Task: estimate the r2SCAN result for trigonal MnAu₅ in P-3m1, #164.
Answer: volume per atom 17 Å3/atom

Task: estimate the r2SCAN result for orthorhombic Ba₂ZnZrS₅ in Cmcm, #63.
Answer: volume per atom 25 Å3/atom

Q: What does r2SCAN give for monoclinic SrGeO₂ in Cc, #9?
A: The volume per atom is 17 Å3/atom.

Task: estimate the r2SCAN result for Zr2Ir3Pt3 in P4mm.
Answer: volume per atom 16 Å3/atom

Q: What does optB86b-vdW give for monoclinic SrB₂O₃(OH)₂ in P2₁/c, #14?
A: The volume per atom is 9 Å3/atom.

Q: What does r2SCAN give for tetragonal AuInHfF₆ in P-42m, #111?
A: The volume per atom is 18 Å3/atom.

Q: What does r2SCAN give for hexagonal LuPtIn in P-62m, #189?
A: The volume per atom is 21 Å3/atom.

Q: What does r2SCAN give for monoclinic NaReSiO₆ in P2/c, #13?
A: The volume per atom is 14 Å3/atom.

Task: estimate the r²SCAN+U result for rocksalt zinc oxide in Fm-3m, #225.
Answer: volume per atom 10 Å3/atom
In experiments on ZnO (P63mc), the volume is 11.90 Å³/atom (298 K, diffraction).

Q: What does r²SCAN+rVV10 give for monoclinic TiAuP in Pm, #6 (non-spin-polarized)?
A: The volume per atom is 16 Å3/atom.

Q: What does r2SCAN give for orthorhombic YFe₂Co₂Cu in Amm2, #38?
A: The volume per atom is 14 Å3/atom.

Task: estimate the r²SCANh result for triclinic Li₂₂Mg₅Mn₄N₁₈ in P1, #1.
Answer: volume per atom 10 Å3/atom

Task: estimate the r²SCAN+rVV10 result for tetragonal La₂Co₂S₅ in P-4m2, #115.
Answer: volume per atom 22 Å3/atom

Task: estimate the r²SCAN+U result for triclinic Sr₂YCoO₅ in P-1, #2.
Answer: volume per atom 13 Å3/atom

Task: estimate the r²SCAN+rVV10 result for trigonal BiScIrO₆ in P312, #149.
Answer: volume per atom 13 Å3/atom

Q: What does r2SCAN give for cubic SmS (samarium monosulfide) in Fm-3m, #225?
A: The volume per atom is 23 Å3/atom.
Measurements on it find a volume of 23.15 Å³/atom (diffraction).